Computed values

At the PBE+D3 level, InGaSbBi [P3m1, No. 156] ((3+3) SL) (remark: doubtful: it includes the strain energy of another functional's geometry) shows an E_form of 0.0 eV per atom.
At the LDA level, NiCoPd2Ge2Si2 [Pm, No. 6] ((1+1) SL) shows a calculated band gap of 0.0 eV.
At the PBE+D3(BJ) level, Mo2TeSSe2 [R3m, No. 160] ((1+1) SL) shows a mass density of 7.019 g/cc, an average nearest-neighbour interatomic distance of 2.522 Å, a unit-cell parameter a of 3.302 Å, a cell length c of 38.30 Å, a mean nearest-neighbour (NN) distance of sulfur for a coordination number of 3 of 2.426 Å and a mean nearest-neighbour (NN) distance of tellurium for a coordination number of 3 of 2.697 Å.
According to PBE, Zn3LiNaTe4 [F-43m, No. 216] ((2+2) SL) has an effective mass of electrons of 0.11 m₀.
According to PBE, NiPtFePd [Pmmm, No. 47] has an E_form of -0.1 eV per atom.
According to MACE-MPA-0 (machine-learned potential), NbTaCN [P3m1, No. 156] ((4+4) SL) has a volume of 11 Å^3/atom.
At the PBEsol level, Sn2CuCoAg4 [Pm, No. 6] ((2+2) SL) shows a D(E) averaged from about 0.4 eV below to about 0.4 eV above EF of 0.527 states/eV per atom, a degree of spin polarisation around EF of -41.86 % and a highest spin magnetic moment among all atomic sites of 1.345 μ_B.
According to MACE-MPA-0 (machine-learned potential), NiCoRu [P3m1, No. 156] has an elastic stiffness c44 of 113.4 GPa and a maximum phonon frequency at Γ (simulation cell) of 239.8 cm^-1.
According to PBE, Rh2Pt3CoFe2 [Pmm2, No. 25] has a net magnetization of 1.2 Bohr magnetons per atom.
At the r²SCAN level, HCdOCl [P63mc, No. 186] (remark: doubtful: it includes the strain energy of another functional's geometry) shows an E_form of -1.3 eV per atom. Experiment gives it a formation enthalpy of -498 kJ/mol (powder, 298 K, observed value from the National Bureau of Standards thermochemical tables).
According to PBE+D3(BJ), a free-standing 2D crystal of Cd2PCl (remark: doubtful) has an electron work function of 4.5 eV.
According to LDA, a sheet of Bi2SeTe2 (remark: doubtful) has an ionization potential (IP) of 6.0 eV.
At the PBEsol level, TaInSe2 [P-6m2] shows a D(E) averaged from about 0.4 eV below to about 0.4 eV above EF of 0.393 states/eV per atom.
According to r²SCAN, Sn2WZrSe8 [C2/m, No. 12] has a calculated band gap of 0.0 eV.
According to LDA, Zr3Hf3C2N2 [Pm, No. 6] ((1+1) SL) has a volume of 14 Å^3/atom.
According to AM05, Rh [Fm-3m] has a volume of 13 Å^3/atom. When it is measured, the volume is 13.75 Å³/atom (diffraction).
According to PBE, Bi4Mg4SrBa [P-3m1, No. 164] ((2+2) SL) has an E_form of -0.6 eV per atom.
According to r²SCAN+rVV10, HfSeS [P3m1] (1 + 1 superlattice) has a volume of 24 Å^3/atom.
At the r²SCAN level, NiPdGeSi [Pm, No. 6] (remark: doubtful: it includes the strain energy of another functional's geometry) shows an E_form of -0.4 eV per atom.
According to rev-vdW-DF2, a free-standing 2D crystal of Ge2Sb2S5 (bilayer, one layer rotated by 180°, S over deeper-lying S) has an ionization potential (IP) of 5.6 eV.
According to PBE, NiFeGe [P63/mmc, No. 194] has a net magnetization of 0.8 Bohr magnetons per atom.
At the PET-OMat-S (machine-learned potential) level, BiNa2SbS3Te [Cm, No. 8] ((2+2) SL) shows an E_form of -0.6 eV per atom.
According to revPBE+D3(BJ), a free-standing 2D crystal of CuI (bilayer, 180° twist, I above a hollow site) has an electron affinity of 2.7 eV.
At the SevenNet-0 (machine-learned potential) level, VNbTa4N6 [P-6, No. 174] ((1+1) SL) shows a bulk elastic modulus of 287 GPa.